Zn5S4Te (R3m); vdW-DF-cx; cell volume per atom 21.1 Å3/atom
CuO (P6₃/mmc, #194), at 2.5 GPa; PBEsol; cell volume per atom 11.7 Å3/atom [measured: CuO (C2/c) at ambient pressure: volume = 10.13 Å³/atom (diffraction)]
ordered ZrGe₀.₇₅Sn₀.₂₅ (P3m1, #156), +2.4% biaxial strain in the (0001) plane; PET-OMat-S (machine-learned potential); cell volume per atom 22.9 Å3/atom
Mo₃Nb₂ (I4/mmm, #139); PBEsol; cell volume per atom 16.1 Å3/atom
rock-salt HfC (Fm-3m); PET-OMAD-S (machine-learned potential); cell volume per atom 12.2 Å3/atom
ordered W₀.₂₅Mo₀.₇₅S₂ (Pmm2, #25); PET-OMat-S+D3(BJ) (machine-learned potential); cell volume per atom 17.5 Å3/atom
GaCu₂ScO₄ (P312, #149), +1.5% biaxial strain in the (0001) plane; PBEsol; cell volume per atom 12.1 Å3/atom
antifluorite Mg2Ge (Fm-3m), at 0.5 GPa; PET-MAD-S 1.6 (machine-learned potential); cell volume per atom 21.3 Å3/atom
NiCo₂Si₆ (P3̄m1, #164), +2.4% biaxial strain in the (11-20) plane; PBE; cell volume per atom 13.3 Å3/atom
tetragonal TiBaO₃ (P4mm, #99); LDA; cell volume per atom 12.4 Å3/atom [measured: volume = 12.85 Å³/atom (diffraction)]
TaWTiC₃ (P3m1, #156); PBEsol; cell volume per atom 10.4 Å3/atom
Pb2O3 (Cmcm), -2% uniaxial strain along [100]; PET-MAD-S 1.6 (machine-learned potential); cell volume per atom 15.2 Å3/atom [measured: unstrained Pb2O3 (P21/c): volume = 15.28 Å³/atom (diffraction)]
zinc-blende InAs (F-43m), +1.5% uniaxial strain along [111]; PBE; cell volume per atom 29.9 Å3/atom [measured: unstrained InAs (F-43m): volume = 27.79 Å³/atom (diffraction)]
ordered PbZr₀.₅Ti₀.₅O₃ (R3m, #160), -1% uniaxial strain along [0001]; PET-MAD-S 1.6 (machine-learned potential); cell volume per atom 13.4 Å3/atom
Ni₂PtFe (P2/m, #10); EAM (force field); cell volume per atom 11.7 Å3/atom
Ta₂ScYO₈ (P2, #3), +1% biaxial strain in the (001) plane; SevenNet-0 (machine-learned potential); cell volume per atom 12.8 Å3/atom